{"compound": "monoclinic NaBiO2", "space_group": "C2/m", "method": "PBE", "hole mass (harmonic mean over directions) [m_e]": 4.700, "energy relative to the P4mm structure [meV/atom]": -49.57}
{"compound": "Ba2SnGeSe4", "system": "2D sheet", "method": "GLLB-SC", "hole mass (harmonic mean over directions) [m_e]": 0.258}
{"compound": "AlInN2", "space_group": "Cm", "method": "PBEsol", "remark": "doubtful", "hole mass (harmonic mean over directions) [m_e]": 0.798}
{"compound": "elpasolite Cs2NaYF6", "space_group": "Fm-3m", "method": "PBE", "remark": "doubtful", "hole mass (harmonic mean over directions) [m_e]": 6.020}
{"compound": "zincblende GaN", "space_group": "F-43m", "expt.": "GaN (wurtzite, P63mc): hole mass 0.8 m_e", "method": "PBEsol+D3(BJ)", "hole mass (harmonic mean over directions) [m_e]": 0.336}
{"compound": "orthorhombic SiO2", "space_group": "Pna21", "system": "biaxial ε∥ = -3%, (001) plane", "method": "PBE", "hole mass (harmonic mean over directions) [m_e]": 3.308, "energy relative to the unstrained cell [meV/atom]": 4.790, "mean in-plane stress, positive in tension [GPa]": -1.622}
{"compound": "trigonal ordered GaTe0.25Se0.75", "space_group": "P3m1", "system": "at a pressure of 1 GPa", "method": "PBEsol+D3(BJ)", "hole mass (harmonic mean over directions) [m_e]": 0.121}
{"compound": "monoclinic ordered Hf0.75Zr0.25S2", "space_group": "C2/m", "method": "rev-vdW-DF2", "hole mass (harmonic mean over directions) [m_e]": 0.648}
{"compound": "monoclinic Ga5AlP6", "space_group": "Cm", "system": "biaxial ε∥ = +1%, (001) plane", "method": "PBE", "hole mass (harmonic mean over directions) [m_e]": 0.238}
{"compound": "trigonal TiSiC2", "space_group": "P3m1", "system": "biaxial ε∥ = -0.5%, (11-20) plane", "method": "PBEsol", "hole mass (harmonic mean over directions) [m_e]": 0.594, "energy relative to the unstrained cell [meV/atom]": 0.844, "mean in-plane stress, positive in tension [GPa]": -1.873}
{"compound": "monoclinic Y2GeSiO7", "space_group": "C2/m", "system": "-1% [100] uniaxial strain", "method": "PBEsol", "remark": "doubtful", "hole mass (harmonic mean over directions) [m_e]": 2.946}
{"compound": "CsInO2", "space_group": "P63/mmc", "system": "at 16 GPa", "method": "PBE", "hole mass (harmonic mean over directions) [m_e]": 0.970}
{"compound": "elpasolite Cs2NaInCl6", "system": "biaxial ε∥ = -1.6%, (001) plane", "method": "PBE", "remark": "doubtful", "hole mass (harmonic mean over directions) [m_e]": 1.544}
{"compound": "C40 CrSi2", "system": "+2.4% [0001] uniaxial strain", "expt.": "unstrained CrSi2 (C40, P6222): hole mass 3.2 m_e (density-of-states)", "method": "r²SCAN", "hole mass (harmonic mean over directions) [m_e]": 1.223, "energy relative to the unstrained cell [meV/atom]": 7.881, "uniaxial stress, positive in tension [GPa]": 8.859}
{"compound": "PbSi5N8", "space_group": "Pm", "method": "PBE", "remark": "doubtful", "hole mass (harmonic mean over directions) [m_e]": 1.950}
{"compound": "tetragonal TlAlH4", "space_group": "I4/mcm", "method": "GLLB-SC", "hole mass (harmonic mean over directions) [m_e]": 0.515}
{"compound": "CdSSe4", "space_group": "Pmn21", "system": "+0.8% uniaxial strain along [100]", "method": "r2SCAN+D3(BJ)", "hole mass (harmonic mean over directions) [m_e]": 0.538, "energy relative to the unstrained cell [meV/atom]": 0.272, "uniaxial stress, positive in tension [GPa]": 0.386}
{"compound": "monoclinic ZnSn5O6", "space_group": "Cm", "method": "PBE+D3(BJ)", "hole mass (harmonic mean over directions) [m_e]": 0.740}
{"compound": "WMoSe3Te", "system": "2D sheet, in-plane uniaxial ε = -0.75%, ⊥ shortest lattice translation", "method": "r²SCAN", "hole mass (harmonic mean over directions) [m_e]": 0.551}
{"compound": "rhombohedral MgCd2Zn2S5", "space_group": "R3m", "method": "WC", "hole mass (harmonic mean over directions) [m_e]": 0.452}
{"compound": "In3GaO6", "space_group": "R3", "method": "mBJ", "remark": "doubtful", "hole mass (harmonic mean over directions) [m_e]": 2.056}
{"compound": "trigonal InGa5Al2Se8", "space_group": "P3m1", "system": "under biaxial strain of +3% in the (0001) plane, other dimensions fixed", "method": "PBE+D3(BJ)", "hole mass (harmonic mean over directions) [m_e]": 0.195, "energy relative to the unstrained cell [meV/atom]": 14.57, "mean in-plane stress, positive in tension [GPa]": 2.959}
{"compound": "rhombohedral GaFe3O6", "space_group": "R3", "system": "using the InFe3O6 cell parameters", "method": "PBEsol", "remark": "doubtful", "hole mass (harmonic mean over directions) [m_e]": 1.794}
{"compound": "2H-WSe2", "expt.": "WSe2 (2H (Bernal-stacked) bilayer, P63/mmc): hole mass 0.38 m_e (few layers, 2 layers, scanning SET compressibility)", "method": "PBE", "hole mass (harmonic mean over directions) [m_e]": 0.896}